Computed values

trigonal magnesium tin nitride in #156 by HSE03 -> calculated smallest valence-to-conduction band gap at the same k-point 0.431 eV [measured: MgSnN2 (alloy, Fm-3m): band gap = 2.3 eV]
Ge2ScSbTe5 in Cm by HSE -> calculated smallest valence-to-conduction band gap at the same k-point 0.787 eV
NaO in P-62m, -1.6% biaxial strain in the (11-20) plane by mBJ -> calculated smallest valence-to-conduction band gap at the same k-point 5.483 eV
orthorhombic SrBiCuS3 in #63 by HSE -> calculated smallest valence-to-conduction band gap at the same k-point 2.548 eV
Bi2OTe2, 2D sheet by HSE06@PBE -> calculated smallest valence-to-conduction band gap at the same k-point 1.364 eV
trigonal CuBiO2 in #156, pressurized to 4 GPa by PBE0 -> calculated smallest valence-to-conduction band gap at the same k-point 2.863 eV
antifluorite K2PtCl6 in Fm-3m by r²SCAN -> calculated smallest valence-to-conduction band gap at the same k-point 2.019 eV
β-Ga2O3 in C2/m by PBE+D3(BJ) -> calculated smallest valence-to-conduction band gap at the same k-point 1.991 eV [measured: smallest direct gap = 4.9 eV (β, ARPES)]
GeSb2S4, 2D sheet by HSE -> calculated smallest valence-to-conduction band gap at the same k-point 0.655 eV
trigonal Ga2BAs3 in #156, pressurized to 0.5 GPa by mBJ -> calculated smallest valence-to-conduction band gap at the same k-point 0.679 eV
monoclinic In2GeHfO7 in #8 by GGA-PBEsol -> calculated smallest valence-to-conduction band gap at the same k-point 2.517 eV
monoclinic Al6Ga2P7N in #8 by r²SCAN -> calculated smallest valence-to-conduction band gap at the same k-point 0.935 eV